At the r²SCAN level, the (101) surface of L10 VIr (space group P4/mmm) (17.4 Å film) shows a work function of 4.55 eV.
At the r²SCAN level, Pt replacing Pd in Ba4PdAg3 (space group Pmm2) (1 in 4) shows a density of states within about 0.4 eV of the Fermi level of 0.669 states/eV per atom.
According to EAM (force field), Ti3WFe2 (space group P4/mmm) has a volume of 15.0 Å³/atom.
At the HSE06 level, Pt substituting for V in B2 VRu (space group Pm-3m) (1 in 16) shows a density of states within about 0.4 eV of the Fermi level of 0.666 states/eV per atom.
According to PET-OMAD-S (machine-learned potential), a neutral Ru-site vacancy in La2RuPd (space group Fm-3m) (32-atom cell, from the pure elements) has a formation energy of -0.23 eV.
At the HSE06 level, CsKAs3 (space group Fmmm) shows a density of 3.555 g/cm³, a mean distance to the nearest neighbour of 2.887 Å, a lattice constant a of 8.902 Å, a lattice constant b of 10.14 Å, a lattice constant c of 16.43 Å and a mean distance from K to its 10 nearest neighbours of 3.562 Å.
According to r²SCAN+D4, Ca3Cd4 (space group Immm) has a density of states within about 0.4 eV of the Fermi level of 0.609 states/eV per atom.
At the r²SCAN level, Zr substituting for Ca in Ca2RhAgN (space group P4/mmm) (1 in 12) shows a density of states within about 0.4 eV of the Fermi level of 0.381 states/eV per atom.
At the SOGGA level, Bi replacing Pd in Cu3Au-type PdCu3 (1 in 8) shows a substitution energy of 1.17 eV.
At the PET-OMat-S (machine-learned potential) level, neutral interstitial Ge in Si5Ge4Sn (space group Cm) (30-atom cell, from the pure elements) shows a formation energy of 3.08 eV.
According to r²SCAN, Ca2Mg3Y (space group P4/mmm) has a calculated band gap of 0.00 eV.
At the vdW-DF3-opt1 level, a neutral Mg-site vacancy in MgInBr3 (space group Pnma) (40-atom cell, from the pure elements) (remark: doubtful: it includes the strain energy of another functional's geometry) shows a formation energy of 3.81 eV.
At the HSE06 level, Ag replacing Ni in NiZnAs (space group F-43m) (1 in 8) shows a density of states within about 0.4 eV of the Fermi level of 0.294 states/eV per atom.
According to PBEsol+DMFT, Nb2O2F3 (space group C2/c) has a largest lasting moment of a d shell in the paramagnet of 0.317 μB and a largest instantaneous moment of a d shell of 1.404 μB.
At the r²SCAN+rVV10 level, Pt replacing vanadium in Ca3V2O8 (space group C2/m) (1 in 8) (remark: doubtful) shows a calculated widest gap near the Fermi level of 1.641 eV. Experimentally, undoped Ca3V2O8 (R3c) has an optical gap of 3.55 eV (powder, UV-vis diffuse reflectance onset).
At the GGA-PBEsol level, Zn replacing As in NaCl-type UAs (1 in 16) shows a substitution energy of 3.58 eV.